Calculated properties

Compound  Space group  Case  Method  Remark  Result  measured
Rb3MnF7  P4/mbm, #127  -  HSE06 hybrid DFT  the magnetic order is undecided  magnetic moment 0.27 μB per atom  -
monoclinic HfO2  P21/c  -  r²SCAN+U  -  magnetic moment 0.00 μB per atom  -
LiNbO3-type MgSnO3 (11-26) surface  -  -  r2SCAN meta-GGA  may be polar  surface energy 1.88 J/m²  -
MnCd  Pm-3m, #221  -  r2SCAN meta-GGA  -  shear modulus 30 GPa; Young's modulus 79 GPa  -
Nb4SiTe4  Pbam, #55  -  r²SCAN, intrinsic part, bands filled at 300 K  -  spin Hall conductivity in r2SCAN with the spin along its own flow 54 ħ/e S/cm; spin Hall conductivity in r2SCAN -5 ħ/e S/cm  -
Mg2OSe  Pmmn, #59  -  HSE06 hybrid DFT  -  magnetic moment 0.00 μB per atom  -
Mo3Fe3C  Fd-3m  -  r2SCAN meta-GGA  -  formation energy 0.00 eV per atom  -
Rb2HfO3  Cmcm, #63  -  r²SCAN0  -  volume 19.1 Å³ per atom  -
Sr2Zn3Si  Fmmm, #69  -  r²SCAN+rVV10  -  formation energy -0.34 eV per atom  -
Ta2NbB2 (101) surface  P4/mbm, #127  -  r2SCAN meta-GGA  -  surface energy 3.53 J/m²  -
ZnCrTi(PO4)3  R3c, #161  -  Boltzmann equation in r²SCAN+U  -  share of the lattice thermal conductivity that is tunnelling between modes at 300 K by the Boltzmann equation in r2SCAN+U 35.33 %; mean width of the phonons, as a share of their frequency, at 300 K by the Boltzmann equation in r2SCAN+U 3.36 %  -
sulvanite-type Cu3VTe4  -  -  an optimally tuned hybrid (PBE-based)  -  tuned share of exact exchange at short range 13.5 %; spread of the Wannier function that it's tuned on 3.27 Å²  -
GdSnTe  P4/nmm, #129  -  r²SCAN+rVV10  -  formation energy -1.13 eV per atom  -
ScZr2Ga2 (001) surface  P4/mbm, #127  -  r2SCAN meta-GGA  -  surface energy 1.89 J/m²  -
AcBi  Fm-3m, #225  temperature: 300  r2SCAN meta-GGA  -  share of the heat-carrying phonons' scattering that is by four-phonon collisions at 300 K by the Boltzmann equation in r2SCAN 22.0 %; free path beyond which half of the heat is carried at 300 K by the Boltzmann equation in r2SCAN 54.3 nm  -
Sr7Pt3  P63mc, #186  -  Meep, on r²SCAN  -  wire-grid extinction ratio at 365 nm 14.6 dB; wire-grid transmittance at 365 nm 63 %  -
bcc Ca  -  -  r2SCAN meta-GGA  -  volume 43.2 Å³ per atom  Ca (Fm-3m): volume 43.63 Å³/atom (299 K, diffraction)
ZrGe2O6  P-31m, #162  -  HSE06 hybrid DFT  -  magnetic moment 0.00 μB per atom  -
Cs3Bi  Fm-3m, #225  -  AMSET (on HSE06's bands)  -  mobility of electrons in the photodiode 108.5 cm²/(V s); mobility of holes in the photodiode 11.2 cm²/(V s)  -
Zr4GeTe3  Pm-3m, #221  -  r2SCAN meta-GGA  -  bulk modulus 98 GPa  -
SrMg2O3  Immm  -  r2SCAN meta-GGA  -  magnetic moment 0.00 μB per atom  -
Bi2GeTe4  R-3m, #166  -  r²SCAN's bands fitted to HSE06's (with spin-orbit coupling)  -  band gap of the bands used, in HSE06 with spin-orbit coupling 0.07 eV  -
CaBi2O6  P-31m  -  HSE06 hybrid DFT  -  calculated least direct gap 2.83 eV; calculated band gap with spin-orbit coupling 2.67 eV  -
filled skutterudite YFe4P12  -  -  r2SCAN meta-GGA  -  shear modulus 127 GPa; Young's modulus 303 GPa  -